We ran rev-vdW-DF2 on Ti$_{6}$Al$_{2}$C in No. 225 (remark: doubtful: it includes the strain energy of another functional's geometry) and found that its formation energy from the elements is -0.43 eV/atom.
We ran HSE06 hybrid DFT on RbSr$_{2}$TaO$_{5}$ in No. 71 and found that its formation energy from the elements is -2.80 eV/atom.
When W$_{6}$Co$_{3}$NiAl$_{6}$ in No. 174 is calculated with r2SCAN meta-GGA, the formation energy from the elements is 0.08 eV/atom.
When Ca$_{4}$AuAgN$_{2}$ in No. 38 is calculated with SevenNet-l3i5+D3(BJ) (machine-learned potential), the formation energy from the elements is -0.80 eV/atom.
When ordered MgSe$_{0.5}$Te$_{0.5}$ in No. 156 is calculated with r2SCAN+SOC (remark: doubtful: it includes the strain energy of another functional's geometry), the formation energy from the elements is -1.23 eV/atom.
When SnSeTe in C2/m is calculated with HSE06 hybrid DFT (remark: doubtful: it includes the strain energy of another functional's geometry), the formation energy from the elements is -0.18 eV/atom.
We ran optB88-vdW on NaBC in No. 194 (remark: doubtful: it includes the strain energy of another functional's geometry) and found that its formation energy from the elements is -0.18 eV/atom.
When LaIrO$_{4}$ in No. 14 is calculated with BLYP (remark: doubtful: it includes the strain energy of another functional's geometry), the formation energy from the elements is -2.04 eV/atom.
We ran HSE06 hybrid DFT on Sb$_{4}$SiSe$_{2}$S$_{6}$ in No. 160 and found that its formation energy from the elements is -0.30 eV/atom.
We ran BLYP on Ba8Mg2InSn in I4/mmm (remark: doubtful: it includes the strain energy of another functional's geometry) and found that its formation energy from the elements is -0.24 eV/atom.
When Nb$_{2}$WSi$_{6}$ in No. 21 is calculated with r2SCAN meta-GGA, the formation energy from the elements is -0.44 eV/atom.
When CsNaCdO$_{2}$ in No. 15 is calculated with r2SCAN meta-GGA, the formation energy from the elements is -1.35 eV/atom.
When Mg$_{2}$TiGeN$_{4}$ in No. 31 is calculated with revTPSS, the formation energy from the elements is -0.92 eV/atom.
We ran r2SCAN meta-GGA on Zr$_{6}$PtPd in No. 139 and found that its formation energy from the elements is -0.48 eV/atom.
We ran r2SCAN+SOC on NaPdTl$_{2}$F$_{6}$ in No. 139 (remark: doubtful: it includes the strain energy of another functional's geometry) and found that its formation energy from the elements is -1.95 eV/atom.
We ran PET-MAD-S 1.6 (machine-learned potential) on Cu$_{2}$Si in No. 189 and found that its formation energy from the elements is 0.00 eV/atom.
When MnPt$_{2}$Ni$_{9}$ in No. 164 is calculated with MACE-MPA-0 (machine-learned potential), the formation energy from the elements is -0.08 eV/atom.
When Na$_{4}$CdAs$_{2}$ in No. 166 is calculated with GGA-PBEsol, the formation energy from the elements is -0.35 eV/atom.
When Ti$_{3}$VCN$_{3}$ in No. 160 is calculated with vdW-DF-C09 (remark: doubtful: it includes the strain energy of another functional's geometry), the formation energy from the elements is -1.82 eV/atom.
We ran SevenNet-0 (machine-learned potential) on KRbLiHgF$_{6}$ in No. 216 and found that its formation energy from the elements is -2.18 eV/atom.
We ran r2SCAN meta-GGA on Cu$_{2}$HgSnS$_{4}$ in No. 31 and found that its formation energy from the elements is -0.40 eV/atom.
When KNa2Au3P2 in R-3m is calculated with SG4, the formation energy from the elements is -0.37 eV/atom.
We ran vdW-DF3-opt2 on L12 AuCu$_{3}$ (remark: doubtful: it includes the strain energy of another functional's geometry) and found that its formation energy from the elements is -0.04 eV/atom. As measured, it has a formation enthalpy of -29 kJ/mol (320 K).
When CsRbNbVN$_{4}$ in No. 216 is calculated with DFT-LDA, the formation energy from the elements is -1.03 eV/atom.
We ran GGA-PBEsol on GaAl$_{2}$N$_{3}$ in No. 119 and found that its formation energy from the elements is -1.16 eV/atom.
When Rh2O3(II)-type In$_{2}$O$_{3}$ is calculated with r2SCAN meta-GGA, the formation energy from the elements is -1.84 eV/atom. As measured, In2O3 (cubic, Ia-3) has a formation enthalpy of -1.919 eV/atom (298.15 K).
We ran GGA-PBEsol on PdNi2B in Cmcm and found that its formation energy from the elements is -0.26 eV/atom.
When HfZr$_{2}$S$_{6}$ in No. 162 is calculated with rev-vdW-DF2, the formation energy from the elements is -1.72 eV/atom.
When BaSi$_{4}$O$_{9}$ in No. 188 is calculated with rev-vdW-DF2 (remark: doubtful: it includes the strain energy of another functional's geometry), the formation energy from the elements is -3.03 eV/atom.
We ran HSE06 hybrid DFT on RbMgSb in No. 129 and found that its formation energy from the elements is -0.68 eV/atom.
We ran PET-MAD-S 1.6 (machine-learned potential) on Cd$_{2}$GeSe$_{4}$ in No. 121 and found that its formation energy from the elements is -0.57 eV/atom.
When ordered In$_{0.5}$Al$_{0.5}$Se in No. 31 is calculated with AM05, the formation energy from the elements is -0.51 eV/atom.